How well do first-principles methods describe KHgAs (P63/mmc)?

Band gap
- expt.: 0.14 eV (single crystal, thermal activation fit of resistivity)
- calculated, PBE+D3: 0.00 eV
- calculated, r2SCAN meta-GGA: 0.00 eV
- calculated, DFT (PBEsol): 0.00 eV
- calculated, MS2: 0.00 eV
- calculated, WC: 0.00 eV
- calculated, HSE06 hybrid DFT: 0.00 eV
- calculated, SCAN: 0.00 eV
- calculated, revPBE: 0.00 eV
- calculated, r²SCAN+rVV10: 0.00 eV
- calculated, DFT-LDA: 0.00 eV
- calculated, DFT (PBE): 0.00 eV
- calculated, HSEsol: 0.00 eV

Lattice constant c
- expt.: 9.986 Å (single crystal, X-ray diffraction of)
- expt.: 9.976 Å (diffraction)
- calculated, DFT (PBEsol): 9.961 Å
- calculated, r2SCAN meta-GGA: 9.95 Å

Lattice constant a
- expt.: 4.506 Å (diffraction)
- calculated, DFT (PBEsol): 4.53 Å
- calculated, r2SCAN meta-GGA: 4.562 Å

Volume
- expt.: 29.24 Å³/atom (diffraction)
- calculated, HSEsol: 29.26 Å³/atom
- calculated, r2SCAN meta-GGA: 29.88 Å³/atom
- calculated, PET-MAD-S 1.6 (machine-learned potential): 29.73 Å³/atom
- calculated, DFT-LDA: 26.39 Å³/atom
- calculated, r²SCAN+rVV10: 28.96 Å³/atom
- calculated, DFT (PBEsol): 29.5 Å³/atom
- calculated, SevenNet-l3i5 (machine-learned potential): 31.68 Å³/atom
- calculated, DFT (PBE): 31.46 Å³/atom
- calculated, PET-OMAD-S (machine-learned potential): 29.39 Å³/atom
- calculated, MACE-MPA-0 (machine-learned potential): 31.45 Å³/atom
- calculated, HSE06 hybrid DFT: 30.52 Å³/atom